Simulation summary

GGA-PBEsol gives CuO (101) [No. 131] (film thickness 7.5 Å) a surface energy per unit area of 0.8 J m⁻².
GGA-PBE gives Ga2AlNP2 [No. 44] (remark: doubtful: it includes the strain energy of another functional's geometry) a formation energy per atom of -0.4 eV per atom.
revPBE gives fcc Co (111) (film thickness 4.0 Å) a DOS within ~0.2 eV of E_F of 0.740 states/eV per atom, a spin polarisation of the electronic states near the Fermi level of -58.30 % and a highest spin moment of any atom of 1.679 Bohr magnetons.
GGA-PBE predicts that a neutral V vacancy in C15 TaV2 [Fd-3m] (24-atom cell, Ta-rich) has an E_f of 2.4 eV.
GGA-PBEsol predicts that a free-standing 2D crystal of Sn2Si2S2Te3Se3 has a formation energy per atom of -0.2 eV per atom.
LDA predicts that LiAgNb2O6 [R3] has a calculated VBM–CBM gap of 2.5 eV.
PET-OMat-S (machine-learned potential) predicts that ZnSiN2 (11-20) [No. 160] (film thickness 4.6 Å) has a surface energy per unit area of 1.3 J m⁻².
PBE+D4 predicts that orthorhombic InS (remark: doubtful: it includes the strain energy of another functional's geometry) has a formation energy per atom of -0.6 eV per atom. When it is measured, the formation enthalpy is -133.9 kJ/mol (298 K).
GGA-PBEsol gives body-centered cubic K (111) (film thickness 7.5 Å) a workfunction of 2.2 eV. Experimentally, K (Im-3m) has a work function of 2.2 eV (photoelectric).
GGA-PBE gives Sb substituting for Bi in BiPd [P63/mmc] (12.5% Sb) a DOS within ~0.4 eV of E_F of 0.499 states/eV per atom.
r²SCAN+rVV10 gives the neutral aluminum vacancy (site 2 of 2) in Al2B3N5 [No. 8] (supercell of 30 atoms) (remark: doubtful: the moment doesn't fit the electron count, so bands are partly filled on this k-mesh) a calculated largest gap near E_F of 3.330 eV and a calculated occupied-unoccupied gap of 0.000 eV.
GGA-PBE gives sulfur incorporated on the nitrogen sublattice (site 1 of 2) in β-Si3N4 (1 in every 16 substituted) (remark: doubtful) a total magnetic moment per cell of 0.143 Bohr magnetons and a highest spin moment of any atom of 0.008 Bohr magnetons.
LDA predicts that fluorine incorporated on the oxygen sublattice (site 2 of 3) in MoO3-II (1 in every 24 substituted) (remark: doubtful: it includes the strain energy of another functional's geometry) has an energy of substitution of -0.9 eV.
r²SCAN gives YScB4 [Pmmm] a mass density of 4.393 g/cm3, a mean NN distance of 2.087 Å, a mean separation ⟨d⟩ between scandium and its 12 closest neighbors of 2.606 Å and a mean separation ⟨d⟩ between yttrium and its 12 closest neighbors of 2.653 Å.
GGA-PBEsol predicts that SnPb3SSe2Te [Pmmm] has a mean atomic volume of 28 Å³ per atom.
GGA-PBEsol gives ZrTi3Si8 [No. 21] a length of lattice vector a of 4.840 Å, a unit-cell edge length b of 8.625 Å and a lattice parameter c of 8.307 Å.
LDA predicts that a free-standing 2D crystal of beta-InSe [No. 194] (1 monolayer) has an EA of 4.8 eV. Experiment gives InSe (layered, R3m) an electron affinity of 4.45 eV (few layers).
r²SCAN predicts that TaNbMo2C2 [No. 156] has a DOS within ~0.4 eV of E_F of 0.373 states/eV per atom.
GGA-PBEsol predicts that gallium incorporated on the nickel sublattice in CoNiCu4 [No. 166] (1 in every 4 substituted) has an energy of substitution of -0.9 eV.
GGA-PBE predicts that Mn3Au3Sn2 [No. 38] has a mass density of 11.21 g/cm3, a mean NN distance of 2.819 Å, a length of lattice vector a of 4.722 Å, a unit-cell edge length b of 6.400 Å and a mean separation ⟨d⟩ between gold and its 12 closest neighbors of 2.978 Å.
GGA-PBE predicts that the (100) surface of TiNbGe2Si2 [C2] (8.6 Å film) has a DOS within ~0.2 eV of E_F of 0.542 states/eV per atom.
GGA-PBE predicts that YScN2 (110) [No. 123] (film thickness 11.8 Å) has an ionisation energy of 3.2 eV.
GGA-PBE predicts that KCaCO3F (11-20) [No. 187] (film thickness 10.3 Å) has a calculated VBM–CBM gap of 4.0 eV.
PET-OMAD-S (machine-learned potential) predicts that PdPtSbSn (11-20) [No. 156] (film thickness 6.2 Å) has a surface energy per unit area of 1.0 J m⁻².
LAK predicts that NaBiSeTe (11-20) [No. 160] (film thickness 6.5 Å) has an ionisation energy of 4.8 eV.
PET-OMat-S (machine-learned potential) predicts that Ag3Cu2AuIn2 [Pmm2] has a K_0 of 74 GPa.
PET-OMat-S (machine-learned potential) gives VC [No. 71] a mean atomic volume of 9 Å³ per atom. As measured, VC (Fm-3m) has a volume of 9.14 Å³/atom (diffraction).
HSE06@PBE gives a free-standing 2D crystal of 2H-WTe2 [No. 194] (1 monolayer) an ionisation energy of 4.8 eV.
PET-MAD-S 1.6 (machine-learned potential) predicts that Hf4NbC3N2 [No. 44] has a mean atomic volume of 12 Å³ per atom.
PBE+D3(BJ) gives lead incorporated on the antimony sublattice (site 1 of 3) in BiSb3Se4Te2 [No. 1] (1 in every 9 substituted) a length of lattice vector a of 4.146 Å, a unit-cell edge length b of 7.174 Å, a lattice parameter c of 9.892 Å, a mean dopant-site bond length (CN = 3) of 2.944 Å and a relative change in mean atomic volume of -0.151 %.
LDA gives a neutral Sb vacancy in BaCa2Sb2 [P-3m1] (30-atom cell) a mean radial shift ⟨Δr⟩ of the defect's first neighbours (negative if inward) of 0.022 Å and a greatest distance moved by any host atom of 0.129 Å.
GGA-PBEsol gives SrCa (101) [No. 123] (film thickness 13.4 Å) a workfunction of 2.7 eV.